DFT results

Compound, Space group, Case, Theory, Remark, Result, experimental value
Mg3Al2Si3O12 garnet, -, on the r2SCAN structure, G₀W₀@HSE06, -, calculated least direct gap 9.09 eV, "band gap 8.7 eV (pyrope, 300 K, normal-incidence specular reflectance)"
FeB-type YPt, Pnma, -, rev-vdW-DF2, -, lattice constant a 7.002 Å; lattice constant b 4.502 Å; lattice constant c 5.548 Å, -
beta-LiAl, "Fd-3m, #227", -, PBE0, -, formation energy -0.23 eV/atom, formation enthalpy -13 kcal/mol (298 K)
calcite-type ZnCO3, -, -, HSEsol, -, calculated band gap 5.81 eV, -
KBO2, R-3c, -, PBE+D3, -, lattice constant a 12.808 Å; lattice constant c 7.239 Å, "a = 12.77, c = 7.35 Å"
LiInS2, Pna21, on the r2SCAN structure, G₀W₀@r2SCAN, -, calculated least direct gap 3.94 eV, band gap 3.57 eV (298 K)
calcite-type MnCO3, -, -, SCAN, -, isotropic shear modulus 48.8 GPa; isotropic Young's modulus 128 GPa; isotropic Poisson's ratio 0.314; elastic constant C11 227 GPa; elastic constant C12 96.0 GPa; elastic constant C13 77.0 GPa, "C11 224 GPa (Brillouin scattering), C12 93 GPa (Brillouin scattering), C13 76 GPa (Brillouin scattering)"
o-LiBH4, -, -, r2SCAN+D4, -, formation energy -0.38 eV/atom, formation enthalpy -184.7 kJ/mol (298 K)
orthorhombic Ba2GdInSe5, "Cmc21, #36", -, PBE0, -, volume 30.6 Å³/atom, "volume 29.57 Å³/atom (153 K, diffraction)"
monoclinic Pb4(BO3)2(SO4), "P21/c, #14", -, GGA-PBEsol, -, calculated least direct gap 3.09 eV, band gap 4.03 eV (monoclinic)
orthorhombic perovskite SmFeO3, -, -, vdW-DF2, 4f moments left out, spin moment of Fe 3.55 μB, "ordered moment 3.692 μB (single crystal, for Fe, single-crystal neutron diffraction at 300 K)"
trigonal Ba3NiTa2O9, "P-3m1, #164", -, r2SCAN0, -, volume 13.4 Å³/atom, volume 13.53 Å³/atom (diffraction)
Cs2KMnF6, Fm-3m, -, GGA-PBE, -, volume 19.5 Å³/atom, -
NaCl-type NaBr, -, -, BLYP, -, lattice constant a 6.125 Å, "a = 5.97 Å (rock-salt, 298 K)"
FeSi-type PtAl, -, -, "PET-OMat (a learned potential that was trained on PBE), at its own relaxed structure and not DFT's", -, formation energy -1.05 eV/atom, formation enthalpy -1.04 eV/atom (298 K)
cubic IrAs3, "Im-3, #204", -, HSEsol, -, volume 18.7 Å³/atom, volume 18.97 Å³/atom (diffraction)
rocksalt CaTe, "Fm-3m, #225", -, r2SCAN+D4, -, volume 32.1 Å³/atom, volume 31.93 Å³/atom (diffraction)
klockmannite CuSe, -, -, GGA-PBEsol, -, formation energy -0.10 eV/atom, "formation enthalpy -39.6 kJ/mol (at 298 K, by calorimetry)"
Ag2WO4, Pnn2, -, BLYP, -, volume 15.5 Å³/atom, -
MnSiO3, P21/c, -, r2SCAN+U, in its own antiferromagnetic order, magnetic moment 0.00 μB/atom, -
chalcopyrite CuGaSe2, I-42d, -, r2SCAN+D3, -, calculated least direct gap 0.64 eV, band gap 1.7 eV (experimental value quoted from Samanta)
perovskite KZnF3, "Pm-3m, #221", on the r2SCAN structure, r2SCAN with independent particles and HSE06's gap, -, electronic permittivity 2.19, electronic permittivity 2.34 (cubic perovskite)
beta-NaFeO2-type LiGaSe2, -, -, SCAN, -, calculated least direct gap 2.62 eV, "band gap 3.66 eV (at 80 K, from the optical absorption edge, on a single crystal)"
orthorhombic PdSe2, -, -, BEEF-vdW, -, formation energy -0.25 eV/atom, -
Pd2ZrGa, Fm-3m, -, GGA-PBE, -, lattice constant a 6.458 Å, "a = 6.375 Å (polycrystal, powder XRD)"
monoclinic RbBa2P5O15, "Pc, #7", -, r2SCAN0, -, lattice constant a 8.677 Å; lattice constant b 7.307 Å; lattice constant c 13.899 Å; cell angle β 128.45 degrees, -
C14 HfMn2, P63/mmc, -, r²SCAN, -, spin moment of Hf 0.23 μB; spin moment of Mn 3.19 μB, -
monoclinic CdP4, "P21/c, #14", -, r2SCAN+rVV10, -, formation energy -0.14 eV/atom, -
alpha-SnO, -, -, BEEF-vdW, -, volume 19.9 Å³/atom, volume 17.48 Å³/atom (diffraction)
ZrAu2, I4/mmm, -, BLYP, -, formation energy -0.62 eV/atom, -
In(OH)3, R-3, -, DFT-LDA, -, lattice constant a 11.059 Å; lattice constant c 6.717 Å, -
cubic YCu, "Pm-3m, #221", -, r2SCAN+D3, -, formation energy -0.20 eV/atom, formation enthalpy -0.2 eV/atom